* Mg4LaZn (Pmma, no. 51), neutral missing Zn atom, periodic cell with 24 atoms: HSE06 electronic density of states near the Fermi level (within about 0.4 eV) 0.498 states/eV per atom
* LaYFe2CGe2 (Cm, no. 8), (010)-oriented surface, t_film = 10.0 Å: PBEsol net magnetic moment μ 0.13 μ_B/atom
* Ba2SrFe2PbO9 (P-3m1): HSE06 net magnetic moment μ 0.53 μ_B/atom
* HfTiRu (Cmcm, no. 63): r2SCAN electronic density of states near the Fermi level (within about 0.4 eV) 0.940 states/eV per atom, mixing energy relative to Hf2Ru and Ti2Ru in the I4/mmm structure 29.10 meV atom⁻¹
* Ga7PAs2Sb4 (Cm), Se substituting for As (site 2 of 2), 1 in 6: r2SCAN+SOC (remark: doubtful: it includes the strain energy of another functional's geometry) substitution energy 0.20 eV
* LiAlO2 (I41/amd): r2SCAN formation energy -3.00 eV per atom; vs experimental value: LiAlO2 (P41212): formation enthalpy = -1190 kJ/mol (298 K, Kubaschewski's thermochemical tables)
* ZrPdAg (P63/mmc, no. 194), (11-20)-oriented surface, t_film = 9.4 Å: PBEsol specific surface energy 1.55 J/m2
* MgCdHg4Zn2Te8 (Cm, no. 8): r2SCAN crystallographic density Dx 6.470 g cm⁻³, avg. NN distance rNN 2.767 Å, lattice constant a 31.02 Å, unit-cell edge length b 4.553 Å, c lattice constant 7.854 Å, lattice parameter β (conventional cell) 104.7 °
* MoSn2O6 (P42/mnm, no. 136), (001)-oriented surface, t_film = 4.9 Å: HSE06 (remark: doubtful: it includes the strain energy of another functional's geometry) specific surface energy 1.69 J/m2
* LiRhSe2 (P-3m1, no. 164), (10-10)-oriented surface, t_film = 6.5 Å: MS2 (remark: doubtful: it includes the strain energy of another functional's geometry) specific surface energy 0.85 J/m2
* Y2AuZn3Ga4 (P-4m2, no. 115), neutral missing Ga atom (site 3 of 3), periodic cell with 30 atoms: r2SCAN electronic density of states near the Fermi level (within about 0.4 eV) 0.344 states/eV per atom
* PdTi2Ge2 (P4/mbm, no. 127), (100)-oriented surface, t_film = 9.6 Å: optB88-vdW (remark: doubtful: it includes the strain energy of another functional's geometry) specific surface energy 1.81 J/m2